DFT results

Cu2SnSeTe2 (space group Cmc2_1, No. 36), lattice fixed to that of Cu2GeSeTe2 / PBEsol / near-Fermi-level density of states (DOS, window half-width ≈ 0.4 eV) 0.275 states/eV per atom
Li2MgThTe4 (space group P2/m, No. 10) / PET-OMat-S (machine-learned potential) (remark: without LO-TO splitting) / maximum zone-center phonon frequency (no LO-TO splitting) 230 cm-1
Al2Se5 (space group I4/m) / PBEsol / formation energy -0.6 eV/atom
Sb3AsS2Se4 (space group Cm, No. 8) / SCAN0 (remark: doubtful: it includes the strain energy of another functional's geometry) / E_mix (ref. Sb2SSe2 and As2SSe2, both R-3m) 0.285 meV atom⁻¹
Ti3Se2S4 (space group C2/m, No. 12), at 4 GPa / r2SCAN+D3(BJ) / near-Fermi-level density of states (DOS, window half-width ≈ 0.2 eV) 0.169 states/eV per atom
B2AsSb (space group R3m, No. 160), under uniaxial strain of +1.5% in the [1-100] direction / r2SCAN / mean ε_trans -0.201 %
wurtzite InSb / optB88-vdW / calculated band gap 0.0 eV [measured: InSb (F-43m): band gap = 0.16 eV]
D022 VAl3 (space group I4/mmm, No. 139), under uniaxial strain of +1.6% in the [100] direction / HSE06 / near-Fermi-level density of states (DOS, window half-width ≈ 0.2 eV) 0.148 states/eV per atom / ΔE vs. the undeformed cell 2.315 meV atom⁻¹ / longitudinal stress in uniaxial tension (+) or compression (−) 3.214 GPa
Cs3NaMo2O8 (space group P-3m1, No. 164) / PET-OMAD-S (machine-learned potential) / volume per atom 20 Å³/atom
SrPd2As2 (space group I4/mmm, No. 139) / r2SCAN / softest optical mode frequency at q = 0 (negative if unstable) 32.04 cm-1
Ir2Si (space group P-62m, No. 189) / PET-OMat-S (machine-learned potential) / formation energy -0.3 eV/atom
Au2CdI4 (space group P-42m) / DD-RSH-CAM / calculated direct band gap 2.564 eV
GeHfO4 (space group C222_1, No. 20) / HSE03 / calculated direct band gap 5.926 eV
Zn4Hg2Se2TeS3 (space group C2, No. 5) / r2SCAN / vt (polycrystal) 1.964 km s⁻¹ / ΘD (elastic) 227.2 K
Zn2ScSn (space group P4/mmm, No. 123) / PET-OMat-S (machine-learned potential) / Voigt–Reuss–Hill shear modulus 38.28 GPa / Hill Young's modulus EH 96.10 GPa / single-crystal elastic constant C11 118.5 GPa / single-crystal elastic constant C12 60.73 GPa / single-crystal elastic constant C13 28.15 GPa / single-crystal elastic constant C33 120.5 GPa
YCo2P2 (space group I4/mmm, No. 139), -2.4% (100) biaxial strain / HSE06 / calculated band gap 0.0 eV
Pd6AgAu3Sb2 (space group Cm, No. 8) / PET-MAD-S 1.6 (machine-learned potential) / formation energy -0.3 eV/atom
C15 ZrCo2, under uniaxial strain of -1.6% in the [001] direction / LDA / calculated band gap 0.0 eV
BaSrAuAs (space group F-43m, No. 216) / LDA / single-crystal elastic constant C44 22.11 GPa / Poisson's ratio νH in the Hill approximation 0.277 / speed of sound (longitudinal, polycrystalline) 3.364 km s⁻¹ / vt (polycrystal) 1.870 km s⁻¹ / ΘD (elastic) 205.2 K
CaMgAl (space group Imma, No. 74) / OFR2 / near-Fermi-level density of states (DOS, window half-width ≈ 0.2 eV) 0.564 states/eV per atom
BaAgSb (space group P6_3/mmc, No. 194) / r2SCAN / softest optical mode frequency at q = 0 (negative if unstable) 55.21 cm-1
ErZnAsO (space group R-3m) / PBEsol / spin polarisation of the electronic states near the Fermi level -92.91 % / highest spin moment of any atom 2.678 μ_B
ScInZn2Rh2O8 (space group C2/m, No. 12) / r2SCAN / formation energy -1.8 eV/atom
B4As3P (space group P-43m, No. 215) / GFN1-xTB (tight binding) / direction-averaged hole mass mh (harmonic mean) 0.207 m₀ / Voigt–Reuss–Hill shear modulus 129.8 GPa / Hill Young's modulus EH 305.1 GPa / highest Γ-point phonon frequency of the simulation cell 721.8 cm-1 / E_mix (ref. BP and BAs, both F-43m) 9.429 meV atom⁻¹ / Poisson's ratio νH in the Hill approximation 0.175
BaTe3 (space group C2/m) / PET-OMat-S (machine-learned potential) (remark: doubtful: the cell is unstable against strain in DFT) / B0 24 GPa
Sn5S2Se2Te (space group R3m, No. 160) / HSE06 / formation energy -0.3 eV/atom
SrZn2F6 (space group P-31m, No. 162) / r2SCAN (remark: doubtful) / direction-averaged hole mass mh (harmonic mean) 5.069 m₀
YCo2Ge2 (space group I4/mmm), +3% biaxial strain in the (001) plane / MACE-MPA-0 (machine-learned potential) / softest optical mode frequency at q = 0 (negative if unstable) 101.4 cm-1
M-type LuTaO4, -2.4% (001) biaxial strain, out-of-plane dimension fixed / TASK / calculated band gap 5.1 eV
Al4NP3 (space group Amm2, No. 38), +1.5% (001) biaxial strain / r2SCAN / ΔE vs. the undeformed cell 3.522 meV atom⁻¹ / average in-plane stress (σxx + σyy)/2 (tensile > 0) 2.134 GPa
TiNiAl2 (space group P4/mmm, No. 123) / PBEsol / ρ0λ within the basal plane 11.62 10⁻¹⁶ Ω m² / ρ0 × λ (∥ c) 13.75 10⁻¹⁶ Ω m²
BaSr2CaZn (space group P4/mmm, No. 123) / PBEsol / room-temperature resistivity 97 micro-ohm cm